Computed values

## hexagonal CaO<sub>4</sub>S in P6<sub>2</sub>22
a learned potential, harmonic, on a structure that the potential relaxed and DFT didn't results
lowest optical phonon at Γ (negative if imaginary) by a learned potential: 41 cm⁻¹
highest phonon at Γ without the LO shift by a learned potential: 1200 cm⁻¹
lowest phonon among the waves that double the cell (negative if imaginary) by a learned potential: 26 cm⁻¹
most imaginary phonon (negative, or 0 if there is none) by a learned potential: 0 cm⁻¹
top of the phonon spectrum by a learned potential: 1265 cm⁻¹
mean phonon frequency by a learned potential: 501 cm⁻¹
measured: CaO4S (Cmcm): highest zone-centre phonon = 1160 cm⁻¹ (Raman)

## monoclinic Al<sub>2</sub>GeO<sub>5</sub> in C2/c
a learned potential, harmonic, on a structure that the potential relaxed and DFT didn't results
lowest optical phonon at Γ (negative if imaginary) by a learned potential: 201 cm⁻¹
highest phonon at Γ without the LO shift by a learned potential: 862 cm⁻¹
lowest phonon among the waves that double the cell (negative if imaginary) by a learned potential: 120 cm⁻¹
most imaginary phonon (negative, or 0 if there is none) by a learned potential: 0 cm⁻¹
top of the phonon spectrum by a learned potential: 990 cm⁻¹
mean phonon frequency by a learned potential: 491 cm⁻¹

## monoclinic GaO<sub>4</sub>V in Cc
a learned potential, harmonic, on a structure that the potential relaxed and DFT didn't results
lowest optical phonon at Γ (negative if imaginary) by a learned potential: 64 cm⁻¹
highest phonon at Γ without the LO shift by a learned potential: 1009 cm⁻¹
lowest phonon among the waves that double the cell (negative if imaginary) by a learned potential: 28 cm⁻¹
most imaginary phonon (negative, or 0 if there is none) by a learned potential: 0 cm⁻¹
top of the phonon spectrum by a learned potential: 1023 cm⁻¹
mean phonon frequency by a learned potential: 413 cm⁻¹

## Ba4Pt3Ge20 in Pm-3n, element: Ba
a learned potential, harmonic, on a structure that the potential relaxed and DFT didn't results
lowest optical phonon at Γ (negative if imaginary) by a learned potential: -17 cm⁻¹
highest phonon at Γ without the LO shift by a learned potential: 256 cm⁻¹
lowest phonon among the waves that double the cell (negative if imaginary) by a learned potential: -9 cm⁻¹
most imaginary phonon (negative, or 0 if there is none) by a learned potential: -17 cm⁻¹
top of the phonon spectrum by a learned potential: 257 cm⁻¹

## cubic HfKO<sub>6</sub>SrW in F-43m
a learned potential, harmonic, on a structure that the potential relaxed and DFT didn't results
lowest optical phonon at Γ (negative if imaginary) by a learned potential: 48 cm⁻¹
highest phonon at Γ without the LO shift by a learned potential: 881 cm⁻¹
lowest phonon among the waves that double the cell (negative if imaginary) by a learned potential: 68 cm⁻¹
most imaginary phonon (negative, or 0 if there is none) by a learned potential: 0 cm⁻¹
top of the phonon spectrum by a learned potential: 881 cm⁻¹
mean phonon frequency by a learned potential: 312 cm⁻¹

## Zr6SiTe2 in Pnma, element: Te
a learned potential, harmonic, on a structure that the potential relaxed and DFT didn't results
lowest optical phonon at Γ (negative if imaginary) by a learned potential: 44 cm⁻¹
highest phonon at Γ without the LO shift by a learned potential: 365 cm⁻¹
lowest phonon among the waves that double the cell (negative if imaginary) by a learned potential: 24 cm⁻¹
most imaginary phonon (negative, or 0 if there is none) by a learned potential: 0 cm⁻¹
top of the phonon spectrum by a learned potential: 366 cm⁻¹
mean phonon frequency by a learned potential: 170 cm⁻¹

## tetragonal BaNi<sub>12</sub> in P4/mmm, element: Ba
a learned potential, harmonic, on a structure that the potential relaxed and DFT didn't results
lowest optical phonon at Γ (negative if imaginary) by a learned potential: -25 cm⁻¹
highest phonon at Γ without the LO shift by a learned potential: 303 cm⁻¹
lowest phonon among the waves that double the cell (negative if imaginary) by a learned potential: -40 cm⁻¹
most imaginary phonon (negative, or 0 if there is none) by a learned potential: -40 cm⁻¹
top of the phonon spectrum by a learned potential: 303 cm⁻¹

## trigonal H<sub>4</sub>O<sub>3</sub>Zn in P31c
a learned potential, harmonic, on a structure that the potential relaxed and DFT didn't results
lowest optical phonon at Γ (negative if imaginary) by a learned potential: 41 cm⁻¹
highest phonon at Γ without the LO shift by a learned potential: 3759 cm⁻¹
lowest phonon among the waves that double the cell (negative if imaginary) by a learned potential: 26 cm⁻¹
most imaginary phonon (negative, or 0 if there is none) by a learned potential: 0 cm⁻¹
top of the phonon spectrum by a learned potential: 3761 cm⁻¹
mean phonon frequency by a learned potential: 1033 cm⁻¹

## rhombohedral F<sub>6</sub>SnTi in R-3
a learned potential, harmonic, on a structure that the potential relaxed and DFT didn't results
lowest optical phonon at Γ (negative if imaginary) by a learned potential: 27 cm⁻¹
highest phonon at Γ without the LO shift by a learned potential: 622 cm⁻¹
lowest phonon among the waves that double the cell (negative if imaginary) by a learned potential: -92 cm⁻¹
most imaginary phonon (negative, or 0 if there is none) by a learned potential: -92 cm⁻¹
top of the phonon spectrum by a learned potential: 708 cm⁻¹

## rhombohedral F<sub>3</sub>Nb<sub>2</sub>O<sub>3</sub> in R-3m
a learned potential, harmonic, on a structure that the potential relaxed and DFT didn't results
lowest optical phonon at Γ (negative if imaginary) by a learned potential: 45 cm⁻¹
highest phonon at Γ without the LO shift by a learned potential: 864 cm⁻¹
lowest phonon among the waves that double the cell (negative if imaginary) by a learned potential: 46 cm⁻¹
most imaginary phonon (negative, or 0 if there is none) by a learned potential: 0 cm⁻¹
top of the phonon spectrum by a learned potential: 875 cm⁻¹
mean phonon frequency by a learned potential: 321 cm⁻¹

## tetragonal BaNi<sub>2</sub>Si<sub>2</sub> in I4/mmm
a learned potential, harmonic, on a structure that the potential relaxed and DFT didn't results
lowest optical phonon at Γ (negative if imaginary) by a learned potential: 71 cm⁻¹
highest phonon at Γ without the LO shift by a learned potential: 364 cm⁻¹
lowest phonon among the waves that double the cell (negative if imaginary) by a learned potential: -42 cm⁻¹
most imaginary phonon (negative, or 0 if there is none) by a learned potential: -42 cm⁻¹
top of the phonon spectrum by a learned potential: 364 cm⁻¹

## orthorhombic AsMgPSn in I2<sub>1</sub>2<sub>1</sub>2<sub>1</sub>
a learned potential, harmonic, on a structure that the potential relaxed and DFT didn't results
lowest optical phonon at Γ (negative if imaginary) by a learned potential: 77 cm⁻¹
highest phonon at Γ without the LO shift by a learned potential: 351 cm⁻¹
lowest phonon among the waves that double the cell (negative if imaginary) by a learned potential: 51 cm⁻¹
most imaginary phonon (negative, or 0 if there is none) by a learned potential: 0 cm⁻¹
top of the phonon spectrum by a learned potential: 382 cm⁻¹
mean phonon frequency by a learned potential: 208 cm⁻¹

## tetragonal BiNaS<sub>4</sub>Si in P4/nnc
a learned potential, harmonic, on a structure that the potential relaxed and DFT didn't results
lowest optical phonon at Γ (negative if imaginary) by a learned potential: -4 cm⁻¹
highest phonon at Γ without the LO shift by a learned potential: 550 cm⁻¹
lowest phonon among the waves that double the cell (negative if imaginary) by a learned potential: 1 cm⁻¹
top of the phonon spectrum by a learned potential: 550 cm⁻¹

## cubic BeCoGe in F-43m
a learned potential, harmonic, on a structure that the potential relaxed and DFT didn't results
lowest optical phonon at Γ (negative if imaginary) by a learned potential: 261 cm⁻¹
highest phonon at Γ without the LO shift by a learned potential: 329 cm⁻¹
lowest phonon among the waves that double the cell (negative if imaginary) by a learned potential: -76 cm⁻¹
most imaginary phonon (negative, or 0 if there is none) by a learned potential: -90 cm⁻¹
top of the phonon spectrum by a learned potential: 353 cm⁻¹

## orthorhombic La<sub>3</sub>Ni<sub>2</sub>O<sub>7</sub> in Cmcm, element: O
a learned potential, harmonic, on a structure that the potential relaxed and DFT didn't results
lowest optical phonon at Γ (negative if imaginary) by a learned potential: -152 cm⁻¹
highest phonon at Γ without the LO shift by a learned potential: 660 cm⁻¹
lowest phonon among the waves that double the cell (negative if imaginary) by a learned potential: -147 cm⁻¹
most imaginary phonon (negative, or 0 if there is none) by a learned potential: -152 cm⁻¹
top of the phonon spectrum by a learned potential: 662 cm⁻¹

## orthorhombic GeRe<sub>2</sub>Sc<sub>3</sub>Si<sub>3</sub> in Pnma, element: Ge
a learned potential, harmonic, on a structure that the potential relaxed and DFT didn't results
lowest optical phonon at Γ (negative if imaginary) by a learned potential: 45 cm⁻¹
highest phonon at Γ without the LO shift by a learned potential: 432 cm⁻¹
lowest phonon among the waves that double the cell (negative if imaginary) by a learned potential: 42 cm⁻¹
most imaginary phonon (negative, or 0 if there is none) by a learned potential: 0 cm⁻¹
top of the phonon spectrum by a learned potential: 432 cm⁻¹
mean phonon frequency by a learned potential: 239 cm⁻¹

## monoclinic Ge<sub>4</sub>Mo<sub>11</sub>Sc<sub>9</sub>Si<sub>12</sub> in Pm, element: Ge
a learned potential, harmonic, on a structure that the potential relaxed and DFT didn't results
lowest optical phonon at Γ (negative if imaginary) by a learned potential: 85 cm⁻¹
highest phonon at Γ without the LO shift by a learned potential: 447 cm⁻¹
lowest phonon among the waves that double the cell (negative if imaginary) by a learned potential: 50 cm⁻¹
most imaginary phonon (negative, or 0 if there is none) by a learned potential: 0 cm⁻¹
top of the phonon spectrum by a learned potential: 447 cm⁻¹
mean phonon frequency by a learned potential: 254 cm⁻¹

## rhombohedral O<sub>14</sub>TiY<sub>4</sub>Zr<sub>3</sub> in R-3m
a learned potential, harmonic, on a structure that the potential relaxed and DFT didn't results
lowest optical phonon at Γ (negative if imaginary) by a learned potential: -48 cm⁻¹
highest phonon at Γ without the LO shift by a learned potential: 809 cm⁻¹
lowest phonon among the waves that double the cell (negative if imaginary) by a learned potential: -47 cm⁻¹
most imaginary phonon (negative, or 0 if there is none) by a learned potential: -48 cm⁻¹
top of the phonon spectrum by a learned potential: 821 cm⁻¹

## cubic F<sub>2</sub>Ni in Pa-3
a learned potential, harmonic, on a structure that the potential relaxed and DFT didn't results
lowest optical phonon at Γ (negative if imaginary) by a learned potential: 152 cm⁻¹
highest phonon at Γ without the LO shift by a learned potential: 471 cm⁻¹
lowest phonon among the waves that double the cell (negative if imaginary) by a learned potential: 109 cm⁻¹
most imaginary phonon (negative, or 0 if there is none) by a learned potential: 0 cm⁻¹
top of the phonon spectrum by a learned potential: 516 cm⁻¹
mean phonon frequency by a learned potential: 304 cm⁻¹

## tetragonal C<sub>4</sub>Sc<sub>3</sub> in P4/m
a learned potential, harmonic, on a structure that the potential relaxed and DFT didn't results
lowest optical phonon at Γ (negative if imaginary) by a learned potential: 68 cm⁻¹
highest phonon at Γ without the LO shift by a learned potential: 1727 cm⁻¹
lowest phonon among the waves that double the cell (negative if imaginary) by a learned potential: 39 cm⁻¹
most imaginary phonon (negative, or 0 if there is none) by a learned potential: 0 cm⁻¹
top of the phonon spectrum by a learned potential: 1728 cm⁻¹
mean phonon frequency by a learned potential: 444 cm⁻¹

## monoclinic HfO<sub>8</sub>W<sub>2</sub> in C2/m
a learned potential, harmonic, on a structure that the potential relaxed and DFT didn't results
lowest optical phonon at Γ (negative if imaginary) by a learned potential: 53 cm⁻¹
highest phonon at Γ without the LO shift by a learned potential: 1033 cm⁻¹
lowest phonon among the waves that double the cell (negative if imaginary) by a learned potential: 33 cm⁻¹
most imaginary phonon (negative, or 0 if there is none) by a learned potential: 0 cm⁻¹
top of the phonon spectrum by a learned potential: 1036 cm⁻¹
mean phonon frequency by a learned potential: 386 cm⁻¹